## YAgOTe in P4/nmm, #129
r2SCAN results
volume per atom: 20.4 Å3/atom

## Zr3B4N in R-3m, #166
r2SCAN results
volume per atom: 10.7 Å3/atom

## Ta3CrFe4Sb4 in P-43m, #215
r2SCAN results
volume per atom: 17.2 Å3/atom

## V2MnFe6Al3 in Immm
r2SCAN results
volume per atom: 11.3 Å3/atom

## PbNd3Hf3SbO14 in P3_121, #152
r2SCAN results
volume per atom: 13.9 Å3/atom

## MnFeGe in I4mm, #107
r2SCAN results
volume per atom: 13.1 Å3/atom

## BiTh3Te2 in P4/mmm
r²SCAN+rVV10 results
volume per atom: 29.1 Å3/atom

## KBiP2S6 in R3, #146
r2SCAN results
volume per atom: 28.0 Å3/atom
observed: KBiP2S6 (P21): volume = 24.25 Å³/atom (293 K, diffraction)